Simulation summary

Q: What does WC give for CdMgS4Zn2 (P3m1) (P3m1 configuration, 30% heteroatomic pairs)?
A: The computed band gap is 1.7 eV.

Task: estimate the LDA result for Mn2NiPt (Pmmm) (remark: doubtful).
Answer: computed band gap 0.0 eV

Task: estimate the HSE06 result for CdPb2Sn3Te6 (P4/mmm) (+1% strain applied along the [110] axis).
Answer: computed band gap 0.0 eV

Task: estimate the GW (G0W0@PBE) result for TiSiO4 (titanium orthosilicate) (Cmmm) (using the SnSiO4 cell parameters).
Answer: computed band gap 2.6 eV

Q: What does LDA give for MgS (P63mc) (+3% biaxial strain in the (0001) plane)?
A: The computed band gap is 2.6 eV.

Task: estimate the HSE06 result for ordered Ge0.5Si0.5O2 (Cmmm) (+3% strain applied along the [010] axis).
Answer: computed band gap 4.4 eV

Q: What does PBE0@PBE give for HfO6Pb2Zr (P4/mmm)?
A: The computed band gap is 4.2 eV.

Task: estimate the HSE06 result for ordered Si0.5Sn0.5 (P63mc).
Answer: computed band gap 0.7 eV

Task: estimate the HSE06@PBE result for SiO2 (silicon(IV) oxide) (Pna21) (+0.8% strain applied along the [001] axis).
Answer: computed band gap 7.5 eV
Measurements on unstrained SiO2 (phase not stated) find a band gap of 9.0 eV (300 K).

Q: What does PBEsol give for GaO6Sc3 (R3) ((0001) biaxial strain, ε = -1%)?
A: The computed band gap is 4.4 eV.

Task: estimate the HSE06@PBE result for ordered GaP0.25As0.75 (Pm).
Answer: computed band gap 1.5 eV
As measured, GaP0.25As0.75 (alloy, F-43m) has a band gap of 1.72 eV (film, photoluminescence).

Q: What does PBEsol give for Cd3Se2Te2Zn (Cmm2) ((010) biaxial strain, ε = +1%)?
A: The computed band gap is 0.3 eV.

Task: estimate the WC result for Ni3Pd3Sn2 (Pm) (using the Ni3Cu3Sn2 cell parameters).
Answer: computed band gap 0.0 eV

Task: estimate the PBEsol result for Fe2Pt (R32).
Answer: computed band gap 0.0 eV

Q: What does HSE06 give for ordered HgS0.8Te0.2 (I-4m2)?
A: The computed band gap is 0.0 eV.

Q: What does PBE give for a two-dimensional crystal of O6SeW?
A: The computed band gap is 0.0 eV.

Q: What does HSE06@PBE give for wurtzite BeS (P63mc) (at 5 GPa)?
A: The computed band gap is 4.5 eV.
As measured, BeS (F-43m) at ambient pressure has a band gap of 5.5 eV.

Q: What does rSCAN give for Al2AsGa2P3 (Fmm2) (+1% strain applied along the [010] axis)?
A: The computed band gap is 1.8 eV.

Task: estimate the PBEsol result for Al3BiO6 (Pm).
Answer: computed band gap 1.1 eV

Task: estimate the PBE result for BaSrTi2O6 (BST 50/50) (Fm-3m) (+3% biaxial strain parallel to (111), zero out-of-plane strain).
Answer: computed band gap 1.5 eV
Measurements on Ba0.5Sr0.5TiO3 (alloy, Pm-3m) find an optical gap of 3.05 eV (film, spin-coated at 5500 rpm on Si, annealed at 850 C, Tauc plot from reflectance).

Task: estimate the LDA (VWN) result for B27 titanium monosilicide (-1% strain applied along the [001] axis).
Answer: computed band gap 0.0 eV
As measured, unstrained TiSi (Pnma) has a band gap of 0 eV (metallic, no gap).

Q: What does r2SCAN give for AgBr6CsInRb (F-43m)?
A: The computed band gap is 0.5 eV.

Q: What does PBE give for Ca2HfO6Sn (Fm-3m) (at 4.5 gigapascals)?
A: The computed band gap is 3.8 eV.

Task: estimate the RPBE result for BaCuFeAs2 (F222) (on the lattice of BaAgFeAs2).
Answer: computed band gap 0.0 eV